First-principles data

Compound & Space group & System & observed & Theory & Bulk modulus [GPa] \\
\hline
ScCrH2 & Pmmm & - & - & PET-OMat-S (machine-learned potential) & 80 \\
HfTa$_3$C$_4$ & Pm$\bar{3}$m, #221 & on the lattice of Ta3NbC4 & - & DFT (PBEsol) & 351 \\
zinc-blende ScN & F-43m & - & ScN (Fm-3m): bulk modulus 221 GPa (powder, synchrotron XRD in a diamond anvil cell to 53.9 GPa) & DFT (PBEsol) & 149 \\
Al$_2$NP & P3m1, #156 & - & - & DFT (r2SCAN) & 122 \\
PbGe$_3$ & P3m1, #156 & - & - & SevenNet-l3i5 (machine-learned potential) & 50 \\
PTaF$_8$ & Cmmm, #65 & - & - & PET-MAD-S 1.6+D3(BJ) (machine-learned potential) & 14 \\
InBP$_2$ & P$\bar{4}$m2, #115 & - & - & PET-OMAD-S (machine-learned potential) & 100 \\
ZrSnPt$_2$S$_8$ & C2/m, #12 & - & - & PET-OMat-S (machine-learned potential) & 39 \\
PtCdS$_2$ & P4/mmm, #123 & - & - & DFT (PBEsol) & 122 \\
Ti$_2$AgCu$_3$Al$_2$ & Pm, #6 & - & - & PET-OMat-S (machine-learned potential) & 118 \\
chalcopyrite AgGaS2 & I-42d & - & bulk modulus 60 GPa (give or take 8, by high-pressure x-ray diffraction) & DFT (r2SCAN) & 69 \\
PaN & Fm-3m & - & - & DFT (PBEsol) & 241 \\